1. ordered Sb2S1.5Se1.5 (Pmc21, orthorhombic), isolated sheet, 1-layer slab: HSE06@PBE calculated band gap 1.63 eV; vs experimental value: Sb2S1.5Se1.5 (alloy, Pnma): band gap 1.33 eV (nanostructure, optical absorption)
2. MoHf2SnS8 (C2/m, monoclinic), neutral missing sulfur atom (next to 2 Hf and 1 Sn), supercell of 24 atoms: r2SCAN mean outward shift of the defect site's first shell of neighbours 0.131 Å, largest shift of a host atom 0.393 Å
3. LaAg3Al2 (P6/mmm), Zn substituting for Al, 1 in 12: r2SCAN lattice constant a 5.734 Å, lattice constant c 4.260 Å, mean distance from the doped site to its 6 nearest neighbours 2.702 Å, change in volume per atom -0.101 %
4. Ga2In2N3As (P3m1, trigonal), (11-20) facet, 5.3-Å-thick slab: HSE06 calculated smallest direct gap 1.348 eV
5. SnRh2Y (P63/mmc, hexagonal), (10-10) facet, 11.5-Å-thick slab: AM05 density of states within about 0.2 eV of the Fermi level 0.716 states/eV per atom
6. ZnCdMg2Te4 (Cm, monoclinic): HSE06 (remark: doubtful: it includes the strain energy of another functional's geometry) energy of formation -0.80 eV/atom
7. BaNa4As2 (R-3m, rhombohedral), neutral missing arsenic atom, 28-atom cell, chemical potentials of the pure elements: MACE-MPA-0 (machine-learned potential) defect formation energy 2.31 eV
8. UK2O4 (I4/mmm, tetragonal), neutral missing oxygen atom (2-fold site), supercell of 35 atoms: HISS calculated widest gap near the Fermi level 1.678 eV, calculated gap between filled and empty levels 1.225 eV, net spin moment of the cell 2 μB, largest spin moment on one atom 1.145 μB
9. ScPd2Sn (P63/mmc): PBEsol elastic constant C33 191.3 GPa, elastic constant C44 29.53 GPa, Poisson's ratio (Hill average) 0.352, longitudinal speed of sound in a polycrystal 4.728 km/s, transverse speed of sound in a polycrystal 2.261 km/s, elastic Debye temperature 288.0 K; vs experimental value: ScPd2Sn (cubic L21 Heusler, Fm-3m): Debye temperature 277 K (ceramic, calorimetric, relaxation calorimetry)
10. BiSnSe3 (R-3, rhombohedral): optB88-vdW volume 30.5 Å³/atom
11. δ-SrSiO3, potassium dopant on a strontium site (site 3 of 3), 1 of 6 replaced: r2SCAN+rVV10 net spin moment of the cell 1 μB, largest spin moment on one atom 0.270 μB
12. Zn8Hf (I4/mmm, tetragonal): r2SCAN lattice constant a 8.290 Å, lattice constant c 3.918 Å, density 8.653 g/cm³, mean distance to the nearest neighbour 2.646 Å, shortest distance between two atoms 2.601 Å
13. CsGeBiBr6 (P312, trigonal), (11-20) facet, 7.3-Å-thick slab: PBEsol surface energy 0.08 J/m2
14. ordered InP0.8As0.2 (I-4, tetragonal), neutral antisite arsenic on the phosphorus sublattice, supercell of 30 atoms: HSE06 calculated widest gap near the Fermi level 1.264 eV, calculated gap between filled and empty levels 1.264 eV
15. GaIn2Te3 (I4/mmm, tetragonal), (110) facet, 12.1-Å-thick slab: LDA (remark: doubtful) density of states within about 0.2 eV of the Fermi level 0.407 states/eV per atom
16. SnPdSc (P-62m, hexagonal): PET-OMAD-S (machine-learned potential) volume 18.9 Å³/atom